* gallium-I, (010) face, 7.6-Å-thick slab: DFT (LDA) (remark: doubtful) density of states within about 0.2 eV of the Fermi energy 0.411 states/eV per atom
* ordered HfS0.5Se1.5 (Pm, no. 6): HSE06@PBE calculated band-gap energy 1.30 eV [experiment: HfS0.5Se1.5 (alloy, P-3m1): band gap 1.35 eV (300 K, optical absorption edge)]
* TiPd2Ag (Pmmn), (100) surface, 9.2 Å film: DFT-PBE γ_surf 1.31 J m-2
* Nb3As3I2Br (Cm): DFT (LDA) (remark: doubtful: it includes the strain energy of another functional's geometry) ΔE_mix vs. Cm NbAsI and Cm NbAsBr 18.75 meV atom⁻¹
* NbReS4, sheet: DFT-PBEsol ionization energy 5.82 eV
* Mg3ZnSi2O8 (P-3m1, no. 164): DFT-PBEsol (remark: doubtful) orientationally averaged effective hole mass (harmonic average) 1.876 m0
* Ge2Sb2Se5 (P-3m1): DFT (LDA) (remark: doubtful: it includes the strain energy of another functional's geometry) heat of formation -0.24 eV atom⁻¹
* SrCaPt2Cd (Imm2, no. 44): SevenNet-0 (machine-learned potential) lowest optical phonon frequency at Γ (imaginary shown as negative) 58.64 cm^-1
* Ga3AsPSb (P1): DFT-PBE (remark: doubtful: it includes the strain energy of another functional's geometry) ΔE_mix vs. Imm2 Ga3As2Sb and Imm2 Ga3P2Sb 1.678 meV atom⁻¹
* Co3NiSi8 (Cmmm, no. 65), B(i)⁰, 24-atom cell, μ_i = μ_i(pure element): DFT-PBEsol (remark: doubtful: it includes the strain energy of another functional's geometry) energy of formation 2.44 eV
* ordered Sn0.5Si0.5O2 (P2, no. 3), N(O) (site 5 of 6), with 8.33% nitrogen: DFT-PBEsol M_tot per cell 1 μ_B, largest single-site spin moment (m_max) 0.488 μ_B
* SnSb2Te4, Tl(Sn) in a sheet, +1% in-plane biaxial strain, 1 in 4 substituted: PBE+D3(BJ) workfunction 5.04 eV
* HfZrTiCN2 (Amm2, no. 38): PET-OMat-S (machine-learned potential) G_H 152.8 GPa, Young's modulus (Voigt–Reuss–Hill average) 377.5 GPa, highest phonon frequency at q = 0 for the cell used in the calculation 650.7 cm^-1, ΔE_mix vs. I4mm HfZr2CN2 and I4mm HfTi2CN2 31.25 meV atom⁻¹
* monoclinic hafnium oxide (P2_1/c, no. 14), (010) face, 5.2-Å-thick slab: DFT-PBEsol (remark: doubtful: the cell's symmetry or starting geometry may have kept it from a lower structure) γ_surf 2.66 J m-2
* TiMoN2 (P-3m1), (10-10) surface, 7.3 Å film: PET-OMat-S (machine-learned potential) γ_surf 1.67 J m-2
* HfTiN (Cmmm, no. 65): DFT-PBE average volume per atom 13.9 Å³ per atom